Simulation summary

Q: What does PBEsol give for rhombohedral BaTiO3 (R3m) (-0.8% uniaxial strain along [1-100])?
A: The wavenumber of the lowest-lying optical phonon at the Brillouin zone centre (negative if imaginary) is 112.4 cm^-1, the average lattice thermal conductivity at 300 K is 5.756 W/(m·K), the lattice thermal conductivity perpendicular to the c axis at 300 K is 6.038 W/(m·K), the c-axis phonon thermal conductivity κph at T = 300 K is 5.192 W/(m·K) and the mean κ_lat of the monoisotopic crystal at T = 300 K is 5.777 W/(m·K).
Experimentally, unstrained BaTiO3 (P4mm) has a thermal conductivity of 6.2 W/(m K) (300 K), a thermal conductivity of 3.9 W/(m K) (single crystal, in the basal plane, 295 K, frequency-domain thermoreflectance) and a thermal conductivity of 2.7 W/(m K) (single crystal, along c, 295 K, scanning thermal microscopy).

Task: estimate the MACE-MPA-0 (machine-learned potential) result for CaSn2As (P4/mmm).
Answer: wavenumber of the lowest-lying optical phonon at the Brillouin zone centre (negative if imaginary) -64.49 cm^-1

Task: estimate the r2SCAN result for CoAgTe4 (No. 10) (at p = 0.5 GPa).
Answer: wavenumber of the lowest-lying optical phonon at the Brillouin zone centre (negative if imaginary) 59.72 cm^-1

Task: estimate the r2SCAN result for Rb2AuCuTe2 (No. 12).
Answer: wavenumber of the lowest-lying optical phonon at the Brillouin zone centre (negative if imaginary) 15.48 cm^-1